Formula	Symmetry	System	Method	Remark	Result	observed
FrRbAg₂TeSe	C2/m	-	r²SCAN	-	hole mass (harmonic mean over directions) 0.179 m_e; highest zone-centre vibration of the computed cell 157.5 cm⁻¹; energy of mixing from FrRbAg2Te2 and FrRbAg2Se2 in the P-3m1 structure 5.972 meV/atom	-
SnCl₃	R3̄	-	PET-OMAD-S+D3(BJ) (machine-learned potential)	-	lowest optical phonon at the zone centre (negative if imaginary) 23.10 cm⁻¹	-
rock-salt TiN	Fm-3m	+1.5% biaxial strain in the (001) plane	r2SCAN+D3(BJ)	-	volume 10 Å³ per atom	unstrained TiN (Fm-3m): volume = 9.49 Å³/atom (diffraction)
CdZn2Se3	P3m1	-	r²SCAN	-	computed smallest direct gap 1.327 eV	-
BaAgAl₆	P4/mmm	-	r²SCAN	-	volume 22 Å³ per atom	-
TlSnGaF₆	P3	-	HSE06	doubtful: it includes the strain energy of another functional's geometry	energy of formation -2.4 eV per atom	-
TaNbCo₆Al₄	I4/mmm	under biaxial strain of -2.25% in the (001) plane	HSE06	-	volume 12 Å³ per atom	-
Zr₂PdH₂	I4/mmm	-	PBEsol	-	volume 13 Å³ per atom	-
TaW₆	R3̄m	-	HSE06	-	volume 16 Å³ per atom	-
V₄FeW₃	Im3̄m	-	r²SCAN	-	volume 14 Å³ per atom	-
AlB2-type VB₂	-	ε_[0001] = -1.5%, uniaxial	r²SCAN	-	volume 8 Å³ per atom	unstrained VB2 (P6/mmm): volume = 7.82 Å³/atom (diffraction)
Y₄InZn	P4/mmm	with the lattice vectors of Y₄AuZn	SevenNet-0 (machine-learned potential)	-	lowest optical phonon at the zone centre (negative if imaginary) 38.18 cm⁻¹	-
Cd₃Hg₃S₂Se₄	P3̄m1	-	HSE06	-	energy of formation -0.4 eV per atom	-
Ca₂NiRh	Immm	-	r²SCAN	-	density of states within about 0.4 eV of the Fermi level 0.503 states/eV per atom; highest zone-centre vibration of the computed cell 242.2 cm⁻¹	-
AlY₂Sc	P4/mmm	-	PBEsol	-	elastic Debye temperature 289.9 K	-
MgInAlO₄	R3m	-	vdW-DF-C09	doubtful: it includes the strain energy of another functional's geometry	energy of formation -2.7 eV per atom	-
NbVC	I4̄2d	-	HSE06	-	density of states within about 0.4 eV of the Fermi level 0.466 states/eV per atom	-
AgTlTe	P6̄m2	-	PET-OMat-S (machine-learned potential)	-	shear modulus (Hill average) 9.72 GPa; Young's modulus (Hill average) 25.93 GPa; energy relative to the Pnma structure 15.74 meV/atom; Poisson's ratio (Hill average) 0.333; longitudinal speed of sound in a polycrystal 2.244 km/s; transverse speed of sound in a polycrystal 1.122 km/s	-
Ba₂O₈IBr₃	C2	-	r²SCAN	-	energy of formation -0.9 eV per atom	-
ferroelectric orthorhombic HfO₂	-	-	MACE-MPA-0 (machine-learned potential)	-	volume 11 Å³ per atom	HfO2 (P21/c): volume = 11.53 Å³/atom (diffraction)
Ta₂W₂Mo	I4mm	-	PBEsol	without LO-TO splitting	top optical phonon 247 cm⁻¹	-
SrLiO₂	P4/mmm	-	HSEsol+SOC	-	density of states within about 0.2 eV of the Fermi level 0.595 states/eV per atom; mean Fermi velocity 3.300 10⁵ m/s	-
Cu₇Ge	Fm3̄m	+1.5% [110]/[001] shear strain	optB88-vdW	-	density of states within about 0.2 eV of the Fermi level 0.267 states/eV per atom; energy relative to the unstrained cell 0.608 meV/atom; shear stress 1.073 GPa	-
HfCuGa	P6̄m2	-	PBEsol	-	density of states within about 0.4 eV of the Fermi level 0.426 states/eV per atom; shear modulus (Hill average) 85.05 GPa; Young's modulus (Hill average) 212.4 GPa; elastic constant C11 259.5 GPa; elastic constant C12 97.09 GPa; elastic constant C13 92.67 GPa	-